Calculated properties

HISS run on Ga6SSeTe4, neutral Te vacancy (V_Te) (site 4 of 4) in a sheet, simulation box of 60 atoms finished: calculated largest eigenvalue gap in the neighborhood of the Fermi level = 1.802 eV, calculated HOMO-LUMO gap = 1.802 eV
PBEsol run on CaN2Zr in R-3m, neutral H in an interstitial position (H_i), 28-atom supercell, elemental reference states finished: E_f = 0.47 eV
PBEsol run on FeMnTi2 (110) surface in P4/mmm, 4.1 Å thick film finished: DOS within ~0.2 eV of E_F = 1.278 states/eV per atom, spin polarization ratio near the Fermi energy = -37.04 %, largest local magnetic moment (spin contribution) = 1.948 μ_B
PBEsol run on Co3RhY2 in R-3m (remark: not the ground state) finished: net spin moment = 0.39 μ_B/atom
LDA run on Bi2Pd (110) surface in Fm-3m, 9.5 Å thick film (remark: doubtful) finished: DOS within ~0.2 eV of E_F = 0.546 states/eV per atom
vdW-DF3-opt2 run on In2Te3Zr in C2/m finished: enthalpy of formation = -0.55 eV/atom
OFR2 run on Pd5Ti3 in P4/mmm, Be dopant on a Pd site (Be_Pd) (next to 2 Pd and 8 Ti), 5% Be doping finished: DOS within ~0.4 eV of E_F = 0.689 states/eV per atom
r2SCAN run on Al2Nb2Ti in P4/mbm, Mo dopant on a Ti site (Mo_Ti), 1 of 6 replaced finished: energy of substitution = 0.33 eV
BEEF-vdW run on YbNiAl in P-62m, (10-10) surface, 22.8 Å film (remark: doubtful: it includes the strain energy of another functional's geometry) finished: surface energy per unit area = 1.13 J/m²
PET-OMat-S (machine-learned potential) run on As2Ga3InSb2 in Pmm2, neutral native In interstitial (In_i), 32-atom supercell, elemental reference states finished: E_f = 1.96 eV
PBEsol run on Hf5Si3 in P63/mcm, Ti dopant on a Si site (Ti_Si), 1 of 12 replaced finished: DOS within ~0.4 eV of E_F = 0.597 states/eV per atom
HSE12+SOC run on TiWCr2N2 in P4mm, (110) surface, 6.2 Å film finished: calculated energy gap = 0.00 eV
PBEsol run on FePt3 in P63/mmc, (0001) surface, 8.9 Å film finished: electron work function = 5.48 eV
PBEsol run on Mg2HgZnSe4 in I-4 finished: v_t (polycrystal) = 1.831 km/s, Debye characteristic temperature from elastic data = 207.5 K, orientationally averaged effective hole mass (harmonic average) = 0.310 m_e
r2SCAN run on Al2In3P5 in Cm finished: calculated energy gap = 1.82 eV; vs expt.: Al2In3P5 (alloy, P63mc): band gap = 2.23 eV (nanostructure, 300 K, photoluminescence)
r2SCAN run on O9SnSr3Ti2 in P-3m1, neutral O vacancy (V_O) (next to 2 Ti), simulation box of 30 atoms finished: average nearest-neighbor outward relaxation at the defect site = 0.068 Å, maximum displacement of a host atom from its unrelaxed position = 0.288 Å